DFT results

CuGaSi in F-43m, No. 216
functional: PET-OMat-S (machine-learned potential)
shear modulus (Hill average): 12.73 GPa
Young's modulus (Hill average): 36.37 GPa
elastic constant C11: 95.33 GPa
elastic constant C12: 78.33 GPa
elastic constant C44: 16.70 GPa
Poisson's ratio (Hill average): 0.428

inverse perovskite Ca3SnO, +0.75% biaxial strain in the (001) plane
functional: MACE-MPA-0+D3(BJ) (machine-learned potential)
volume: 22.5 Å³/atom
experimental value: unstrained Ca3SnO (Pm-3m): volume 22.59 Å³/atom (diffraction)

FeRhPdNi in Pmmm
functional: DFT (PBEsol)
density of states within about 0.2 eV of the Fermi level: 0.809 states/eV per atom
mean Fermi velocity: 3.355 10⁵ m/s
spin polarisation near the Fermi level: -9.37 %
largest spin moment on one atom: 3.026 μB

EuGe2 in P6/mmm, No. 191
functional: DFT-LDA
magnetic moment: 2.28 μB/atom

TaSbO5 in Cmcm, No. 63
functional: SevenNet-l3i5 (machine-learned potential)
volume: 14.1 Å³/atom

SnPbO2 in P4mm, No. 99, -4.5% biaxial strain in the (001) plane, other dimensions held
functional: HSE06 hybrid DFT
remark: doubtful: so small a gap may close between the k-points
computed band gap: 0.09 eV

AuCuSn8 in C222, No. 21
functional: DFT (PBEsol)
volume: 24.1 Å³/atom

B2 GdAg in Pm-3m
functional: DFT (PBEsol)
volume: 23.5 Å³/atom
experimental value: volume 24.76 Å³/atom (diffraction)

MnTl2O4 in Fd-3m, No. 227
functional: PBE+U
magnetic moment: 0.00 μB/atom

MgCdGa in I-4m2
functional: SevenNet-0 (machine-learned potential)
formation energy: 0.07 eV/atom

PbSi2C3 in P3m1, at 1.5 GPa
functional: GW (G0W0@PBE)
computed smallest direct gap: 2.085 eV

ScSi2NbO8 in I-4m2, No. 119, -1.2% biaxial strain in the (110) plane
functional: DFT (PBEsol)
volume: 10.3 Å³/atom